Calculated properties

[r2SCAN+rVV10] La2SiBr2 in C2/m, No. 12: net transport spin polarization along the majority-spin direction = 0.0 %, rms group velocity of electrons at the Fermi energy = 3.48 10⁵ m/s, ω_p,min over all directions = 0.46 eV, ρλ product = 55.8 10⁻¹⁶ Ω m², best-axis ρλ product = 22.5 10⁻¹⁶ Ω m², resistivity–mean free path product along the least favorable axis = 280.4 10⁻¹⁶ Ω m²
[r²SCAN] TiTaC2 in R-3m, No. 166: mass per unit volume = 9.86 g/cm3, energy above the lowest-energy combination of other phases = 10 meV per atom, E_coh = 7.86 eV atom⁻¹, density of states at the Fermi level = 0.28 per eV per atom
[GGA-PBEsol] NiAs-type platinum monobismuthide: phonon-limited resistivity along the most conductive direction at room temperature = 9.81 μΩ cm, ρ_max/ρ_min over crystal directions = 1.51, ρ_ph(77 K) from Ziman's resistivity formula = 2.45 μΩ cm, phonon-limited (1/ρ)(dρ/dT) at room temperature = 0.34 % per K, Drude scattering time τ at room temperature = 8.7 fs, PBEsol plasma energy = 7.14 eV
[r²SCAN] YMgIr4 in F-43m: formation enthalpy = -0.6 eV atom⁻¹
[HSE] KLiTe in P4/nmm: theoretical E_g = 3.3 eV
[r2SCAN+rVV10] ScNiAs in Pnma: magnetization M = 0.0 μB per atom
[r2SCAN+rVV10] K3SnS3 in C2/m: formation enthalpy = -1.2 eV atom⁻¹
[r2SCAN, averaged at 300 K] LiNbN2 in P63/mmc: mean hole effective mass m_h* = 0.71 m0
[r²SCAN] Sr2CoO4 in I4/mmm: atomic volume = 13 Å³ per atom
[isotropic Eliashberg theory in PBEsol] YZn5 in P6/mmm: T_c (isotropic Migdal–Eliashberg) = 0.3 K
[linear response in PBEsol, with spin-orbit coupling] Li2AgPb in F-43m, No. 216: e-ph coupling parameter in the presence of spin-orbit interaction = 0.48
[r2SCAN+rVV10] AgInSiTe4 in Cmcm, No. 63: mass per unit volume = 5.82 g/cm3, energy above the lowest-energy combination of other phases = 151 meV per atom, E_coh = 3.04 eV atom⁻¹, density of states at the Fermi level = 0.25 per eV per atom
[HSE] anti-Ruddlesden–Popper Ba4As2O in I4/mmm: theoretical minimum direct band gap = 1.25 eV, mass per unit volume = 5.16 g/cm3
[r²SCAN] LiScCu2Al4 in I4/mmm, No. 139: mass per unit volume = 3.90 g/cm3, energy above the lowest-energy combination of other phases = 90 meV per atom, E_coh = 3.76 eV atom⁻¹, density of states at the Fermi level = 0.29 per eV per atom
[r2SCAN with independent particles and r2SCAN's gap] Zn4N2Te in I-4, No. 82: IPA optical dielectric constant = 6.73, polarization anisotropy of the absorption onset = 0.22 eV
[HSE] ScAuSi in P-6m2, No. 187: theoretical E_g = 0.0 eV
[r²SCAN] cesium lithium tungstate (CsLiWO4) in F-43m, No. 216: atomic volume = 21 Å³ per atom
[r²SCAN] RbTeO2F in P21/m, No. 11: formation enthalpy = -1.7 eV atom⁻¹
[r2SCAN+rVV10] Sc2BiSb in P4/mmm, No. 123: magnetization M = 0.0 μB per atom
[r²SCAN] AgMgF3 in R-3c, No. 167: mass per unit volume = 5.27 g/cm3, energy above the lowest-energy combination of other phases = -15 meV per atom, E_coh = 4.22 eV atom⁻¹
[r²SCAN] CoRuAl2 in Fm-3m, No. 225: mass per unit volume = 7.17 g/cm3, energy above the lowest-energy combination of other phases = -14 meV per atom, E_coh = 5.19 eV atom⁻¹, density of states at the Fermi level = 0.28 per eV per atom
[GGA-PBE] barium carbonate (BaCO3) in P63mc, No. 186: atomic volume = 16 Å³ per atom; vs experiment: BaCO3 (Pnma): volume = 15.23 Å³/atom (diffraction)
[r2SCAN+rVV10] LiMgCl3 in Imm2: mass per unit volume = 2.30 g/cm3, energy above the lowest-energy combination of other phases = 24 meV per atom, E_coh = 3.64 eV atom⁻¹
[r²SCAN] Li3Sc(BO3)2 in C2, No. 5: atomic volume = 9 Å³ per atom; vs experiment: Li3Sc(BO3)2 (P21/c): volume = 9.69 Å³/atom (293 K, diffraction)
[r2SCAN+rVV10] NbReO6 in R3: formation enthalpy = -2.2 eV atom⁻¹
[PBEsol, from the optical spectrum] Dy2ZrS4 in Cmmm, No. 65, wavelength: 555, thickness: 200: Drude plasma frequency = 4.03 eV
[HSE] SrCdSn2O6 in R3: theoretical E_g = 3.3 eV
[r2SCAN+rVV10] ScZrPCl2 in P3m1, No. 156: hyperbolic bandwidth = 1.34 eV, chroma √(a*² + b*²) = 12, lightness L* = 64, CIELAB a* = 2, CIELAB b* = 12, plasma energy (minimum over polarisation directions) = 0.40 eV
[r²SCAN] Sr4Pt3 in P4/mmm, No. 123: hyperbolic bandwidth = 0.00 eV, chroma √(a*² + b*²) = 14, lightness L* = 78, CIELAB a* = 5, CIELAB b* = 13, plasma energy (minimum over polarisation directions) = 1.70 eV
[r²SCAN] Ca2Cd2N in R-3m, No. 166: magnetization M = 0.0 μB per atom
[r2SCAN+rVV10] K3TaSe4 in I-43m, No. 217: atomic volume = 31 Å³ per atom
[r²SCAN] Bi6TeO12 in R-3: atomic volume = 16 Å³ per atom